We ran PBEsol on the point defect P_As in cristobalite-type BAsO4 [I-4] (1-in-5 replacement) and found that its lattice constant a is 4.494 Å, its lattice constant c is 6.791 Å, its mean distance from the doped site to its 4 nearest neighbours is 1.543 Å and its change in volume per atom is -1.554 %.
We ran PBEsol on AuCrV2O7 [C2] and found that its lattice constant a is 7.135 Å, its lattice constant b is 7.983 Å and its lattice constant c is 4.952 Å.
When the point defect Zn_Al (4-fold site) in SrAl4 [I4/mmm] (1-in-20 replacement) is calculated with PBEsol, the lattice constant a is 4.391 Å, the lattice constant c is 11.21 Å, the mean distance from the doped site to its 4 nearest neighbours is 2.609 Å and the change in volume per atom is -0.802 %.
When Mg3ZnO4 [P3m1] is calculated with LDA, the lattice constant a is 3.213 Å, the lattice constant c is 10.30 Å, the density is 3.647 g/cm³, the mean distance to the nearest neighbour is 1.953 Å and the shortest distance between two atoms is 1.945 Å.
When C substituting for Ge (site 5 of 6) in Ge3Si5 [R3m] (1 in 18) is calculated with PBEsol, the lattice constant a is 3.877 Å, the lattice constant c is 75.90 Å, the mean distance from the doped site to its 4 nearest neighbours is 2.067 Å and the change in volume per atom is -2.479 %.
We ran r2SCAN on the point defect C_Sn (site 1 of 4) in SnSi2 [Cm] (25% C substitution) and found that its lattice constant a is 17.13 Å, its lattice constant b is 3.921 Å, its lattice constant c is 7.919 Å, its mean distance from the doped site to its 4 nearest neighbours is 2.172 Å and its change in volume per atom is -12.75 %.
We ran r2SCAN on β-Li3PO4 and found that its lattice constant a is 6.076 Å, its lattice constant b is 5.204 Å and its lattice constant c is 4.816 Å. In the lab, it shows a = 6.115, b = 5.239, c = 4.855 Å (diffraction, on the paper's own axes).
When a two-dimensional crystal of SnPtS2Se2 is calculated with PBEsol, the lattice constant a is 3.665 Å, the lattice constant b is 6.321 Å, the mean distance to the nearest neighbour is 2.463 Å, the height between the outermost atoms is 3.105 Å and the mean distance from Se to its 3 nearest neighbours is 2.623 Å.
We ran r2SCAN+D3(BJ) on HfZrS2Se2 [P-3m1] and found that its lattice constant a is 3.707 Å and its lattice constant c is 12.03 Å.
We ran PBEsol on Sc5AlN6 [P2/m] and found that its lattice constant a is 5.413 Å, its lattice constant b is 3.120 Å, its lattice constant c is 7.637 Å and its β of the conventional cell is 90.31 °.
When a vanadium substitutional on Nb in NbWS4 [P-6m2] (1-in-4 replacement) is calculated with PBE+D3(BJ), the lattice constant a is 3.208 Å, the lattice constant c is 11.97 Å, the mean distance from the doped site to its 6 nearest neighbours is 2.373 Å and the change in volume per atom is -1.413 %.
We ran LDA on NbMoAs2 [Imm2] and found that its lattice constant a is 3.328 Å, its lattice constant b is 6.723 Å, its lattice constant c is 5.764 Å, its density is 8.722 g/cm³, its mean distance to the nearest neighbour is 2.544 Å and its shortest distance between two atoms is 2.543 Å.
When InN [F-43m] is calculated with PBE, the lattice constant a is 5.052 Å. When it is measured, a = 4.98 Å (cubic, 300 K).
When SnSi5Ge6 [P3m1] is calculated with PBE, the lattice constant a is 4.038 Å and the lattice constant c is 19.78 Å.
When Lu3In2N5 [C2/m] is calculated with LDA, the lattice constant a is 10.75 Å, the lattice constant b is 3.311 Å and the lattice constant c is 8.050 Å.
We ran PBE on Zr substituting for Sc in ScBiFe2O6 [R3] (1 in 4) (remark: not the ground state) and found that its lattice constant a is 5.455 Å, its lattice constant c is 14.42 Å, its mean distance from the doped site to its 6 nearest neighbours is 2.128 Å and its change in volume per atom is 0.709 %.
We ran rev-vdW-DF2 on W2S3Se [P3m1] and found that its lattice constant a is 3.202 Å and its lattice constant c is 12.57 Å.
We ran r2SCAN on sulvanite-type Cu3TaSe4 [P-43m] and found that its lattice constant a is 5.666 Å, its density is 6.274 g/cm³, its mean distance to the nearest neighbour is 2.445 Å and its mean distance from Se to its 4 nearest neighbours is 2.448 Å. Experiment gives it a = 5.662 Å (powder, X-ray diffraction).
We ran PBE+D3(BJ) on the point defect P_Te (next to 3 Sb) in BiSbTe3 [R-3m] (16.7% P substitution) and found that its lattice constant a is 4.197 Å, its lattice constant c is 58.90 Å, its mean distance from the doped site to its 3 nearest neighbours is 2.732 Å and its change in volume per atom is -7.856 %.
When HfZrSi2O8 [I-4m2] is calculated with PBE, the lattice constant a is 6.661 Å and the lattice constant c is 6.019 Å.
When the point defect C_N (site 2 of 2) in YSc2N3 [C2/c] (16.7% C substitution) is calculated with r2SCAN, the lattice constant a is 5.728 Å, the lattice constant b is 9.957 Å, the lattice constant c is 5.716 Å, the mean distance from the doped site to its 6 nearest neighbours is 2.367 Å and the change in volume per atom is 1.981 %.
We ran PBE on the point defect Bi_P (next to 2 Al and 2 Ga) in InGaAl2P4 [P-4m2] (25% Bi substitution) and found that its lattice constant a is 4.123 Å, its lattice constant c is 11.71 Å, its mean distance from the doped site to its 4 nearest neighbours is 2.692 Å and its change in volume per atom is 12.34 %.
When 3R-MoSe2 is calculated with PBE+D3(BJ), the lattice constant a is 3.284 Å, the lattice constant c is 18.98 Å, the density is 7.135 g/cm³, the mean distance to the nearest neighbour is 2.528 Å and the mean distance from Se to its 3 nearest neighbours is 2.528 Å. As measured, it has a = 3.292, c = 19.392 Å (3R). As measured, MoSe2 (P63/mmc) has a density of 6.9 g/cm³.
We ran r2SCAN on Hf3ZrO8 [P-42m] and found that its lattice constant a is 5.067 Å and its lattice constant c is 5.210 Å.
When Sb substituting for Sn (site 3 of 4) in Sn2GeSi [P3m1] (1 in 16) is calculated with PBEsol, the lattice constant a is 4.264 Å, the lattice constant c is 14.10 Å, the mean distance from the doped site to its 4 nearest neighbours is 2.754 Å and the change in volume per atom is 0.334 %.
When ε-Fe2N-type W2C is calculated with PBEsol, the lattice constant a is 5.205 Å and the lattice constant c is 4.742 Å. Measurements on W2C (P-31m) find a = 5.184, c = 4.721 Å (ε-Fe2N type, powder, quenched from 2370-2670 K, neutron diffraction).
When the point defect In_Mg in MgSiN2 [R-3m] (1-in-7 replacement) is calculated with PBE, the lattice constant a is 2.885 Å, the lattice constant c is 15.03 Å, the mean distance from the doped site to its 6 nearest neighbours is 2.295 Å and the change in volume per atom is 4.920 %.
When ScGe2NbO8 [I-4] is calculated with PBEsol, the lattice constant a is 4.791 Å and the lattice constant c is 10.41 Å.
When B19 TiPt [Pmma] is calculated with PBE, the lattice constant a is 4.632 Å, the lattice constant b is 2.774 Å, the lattice constant c is 4.884 Å, the density is 12.86 g/cm³, the mean distance to the nearest neighbour is 2.757 Å and the shortest distance between two atoms is 2.757 Å. When it is measured, a = 4.592, b = 2.761, c = 4.838 Å (powder, on the paper's own axes).
When CdHgZn3S5 [R3m] is calculated with PBEsol, the lattice constant a is 3.909 Å, the lattice constant c is 48.68 Å, the density is 5.178 g/cm³, the mean distance to the nearest neighbour is 2.373 Å and the shortest distance between two atoms is 2.307 Å.
When In4N3P [P-43m] is calculated with r2SCAN, the lattice constant a is 5.225 Å.
When the point defect Al_Si in SiO2 [P6322] (1-in-12 replacement) is calculated with PBEsol, the lattice constant a is 5.114 Å, the lattice constant c is 8.633 Å, the mean distance from the doped site to its 4 nearest neighbours is 1.737 Å and the change in volume per atom is 2.546 %.